First-principles data

* KSn2As2 (space group C2/m): r²SCAN theoretical energy band gap 0.0 eV
* cubic Sr₁₁In₄ (space group Pm3̄m), no spin: r²SCAN theoretical energy band gap 0.0 eV
* monoclinic Si₄OCl₄ (space group P2/m): HSE theoretical energy band gap 2.1 eV
* cubic Cs₃KAu₄ (space group Im3̄m): DD-r2SCANH with spin-orbit coupling theoretical energy band gap 0.9 eV
* dolomite-type barium titanium borate (space group R3̄): HSE theoretical energy band gap 4.3 eV
* cubic ScFe₂P (space group Fm3̄m): HSE theoretical energy band gap 1.4 eV
* orthorhombic silver bismuth telluride (space group Fdd2): HSE theoretical energy band gap 0.5 eV; vs experiment: AgBiTe2 (rocksalt (B1), Fm-3m): band gap 0.3 eV
* t-zirconia: HSE theoretical energy band gap 5.7 eV; vs experiment: band gap 5.8 eV (tetragonal)
* NbReO6 (space group R3): vdW-DF-cx theoretical energy band gap 1.8 eV
* cubic Ba₂HgMoO₆ (space group Fm3̄m): HSE theoretical energy band gap 3.4 eV
* monoclinic Li₈B₁₈O (space group C2/m): r²SCAN theoretical energy band gap 1.2 eV
* triclinic CsZrIBr₆ (space group P1̄): HSE theoretical energy band gap 2.5 eV
* zincblende cadmium sulfide: HSE theoretical energy band gap 2.1 eV; vs experiment: band gap 2.42 eV (sphalerite, 298 K)
* tetragonal ThSb₃ (space group P4/nmm): r2SCAN+rVV10 theoretical energy band gap 0.0 eV
* KOH (space group P21/c): HSE theoretical energy band gap 5.6 eV
* triclinic BaGa₂SiSe₆ (space group P1): HSE theoretical energy band gap 3.1 eV; vs experiment: BaGa2SiSe6 (alloy, R3): band gap 2.88 eV
* cubic Nb₃Sb₂Se₅ (space group I4̄3m): HSE theoretical energy band gap 1.4 eV
* rhombohedral Ca₂Se (space group R3̄m): GGA-PBE theoretical energy band gap 0.0 eV
* Sr2H2IBr (space group P4mm): G0W0 with spin-orbit coupling theoretical energy band gap 5.6 eV
* orthorhombic SiSeS (space group Cmmm): HSE theoretical energy band gap 3.6 eV
* rhombohedral Sr₃B₂Se₆ (space group R3̄c): HSE theoretical energy band gap 3.0 eV
* PdAuBi2 (space group P-3m1): r²SCAN theoretical energy band gap 0.0 eV
* triclinic (N₂O₄)(Br₂) (space group P1̄): HSE theoretical energy band gap 3.1 eV
* tetragonal SrMg₃Ga (space group P4/nmm): r²SCAN theoretical energy band gap 0.0 eV